RuAu3 (space group P-6m2) | SevenNet-0 (machine-learned potential) | lowest zone-center optical phonon frequency (negative if imaginary) 29.17 cm-1
N4 Nb1 Ti3 (space group #25) | AM05 | net magnetic moment μ 0.01 μB/atom
Al4 Pt2 Rh1 (space group #166) | SevenNet-l3i5 (machine-learned potential) | formation energy from the elements -1.06 eV per atom
Ba1 Ge1 Zn1 (space group #194) | DFT-PBEsol | density of states N(E) averaged over approximately E_F ± 0.2 eV 0.293 states/eV per atom | free-carrier plasma energy averaged over all directions 2.102 eV | in-plane Drude plasma frequency 2.409 eV | c-axis Drude plasma frequency 1.285 eV | (ρλ)_avg over directions 51.21 10⁻¹⁶ Ω m² | basal-plane resistivity scaling figure of merit (ρ_0λ) 40.85 10⁻¹⁶ Ω m²
Al5 As1 Ga1 P5 (space group #8), -2% biaxial strain in the (001) plane | DFT-PBEsol | total (electronic + ionic) dielectric constant 10.9
VMoS4 (space group Pm) | optB88-vdW | cell volume per atom 17.8 Å³/atom
Ag2 Ga1 In1 Se2 Te2 (space group #5) | DFT (LDA) (remark: doubtful: it includes the strain energy of another functional's geometry) | formation energy from the elements -0.25 eV per atom
Cd3 Hg3 S2 Se4 (space group #164) | DFT (LDA) | density of states N(E) averaged over approximately E_F ± 0.4 eV 0.361 states/eV per atom
Ca2SnTe3 (space group Immm) | DFT-r2SCAN | average electron effective mass 0.13 m₀
ScAg4Al (space group F-43m), on the lattice of ScCu4Al | DFT-PBEsol | density of states N(E) averaged over approximately E_F ± 0.2 eV 0.240 states/eV per atom
Cu1 S7 Y3 Zr1 (space group #186) | DFT-r2SCAN | cell volume per atom 21.6 Å³/atom
As1 Bi1 Y2 (space group #129) | DFT-r2SCAN | lowest zone-center optical phonon frequency (negative if imaginary) -45.68 cm-1
Pd5Ag (space group P4/mmm) | DFT (LDA) | density of states N(E) averaged over approximately E_F ± 0.2 eV 1.590 states/eV per atom
Al2 Cu1 Pt2 Ru1 (space group #115) | DFT-PBEsol | cell volume per atom 16.4 Å³/atom
As4 Ir4 S1 Se3 (space group #146) | mBJ | hole effective mass (harmonic mean over directions) 0.517 m₀
Ga4 La1 (space group #139) | MACE-MPA-0 (machine-learned potential) | G_VRH 23.29 GPa | E_VRH 61.91 GPa | single-crystal elastic constant C11 73.22 GPa | single-crystal elastic constant C12 50.79 GPa | single-crystal elastic constant C13 53.00 GPa | single-crystal elastic constant C33 87.39 GPa
Rh1 Ti2 (space group #139), -3.6% biaxial strain in the (001) plane | HISS | calculated band gap 0.00 eV; vs experiment: unstrained Rh1 Ti2 (phase not stated): band gap 0 eV (a metal, no gap)
Ge1 P1 Ta2 (space group #7) | DFT-PBEsol | shear sound speed (polycrystalline) 2.852 km s⁻¹ | θ_D from the mean sound velocity 372.9 K
Cl2 Hf1 I4 K2 (space group #12) | DFT-HSE06 | calculated minimum direct energy gap 3.025 eV
Ca6 Ge1 O2 Si1 (space group #225) | BEEF-vdW | formation energy from the elements -1.55 eV per atom
Cd2 Hg1 S1 Se2 (space group #36) | PET-MAD-S 1.6 (machine-learned potential) | G_VRH 14.39 GPa | E_VRH 39.42 GPa | Voigt-Reuss-Hill Poisson ratio ν_VRH 0.370 | longitudinal wave velocity of the polycrystalline aggregate 3.381 km s⁻¹ | shear sound speed (polycrystalline) 1.536 km s⁻¹ | θ_D from the mean sound velocity 169.9 K
C1 Ga1 Mn2 (space group #12) | DFT-PBEsol (remark: doubtful: it relaxed to a cell whose proportions differ from the given one's by over 8%) | single-crystal elastic constant C12 137.8 GPa | single-crystal elastic constant C13 117.9 GPa | single-crystal elastic constant C33 304.7 GPa | single-crystal elastic constant C44 59.36 GPa | largest local spin magnetic moment μ_spin 1.656 μ_B | Voigt-Reuss-Hill Poisson ratio ν_VRH 0.323; vs experiment: C1 Ga1 Mn2 (P63/mmc): ordered moment 1.51 μB (film, 150 nm, for Mn, 300 K, neutron diffraction)
SrCuO2 (space group Cmcm), at 2.5 GPa | r2SCAN+SOC | density of states N(E) averaged over approximately E_F ± 0.2 eV 0.167 states/eV per atom
Ba1 Bi2 Cu2 (space group #129) | HISS | calculated band gap 0.00 eV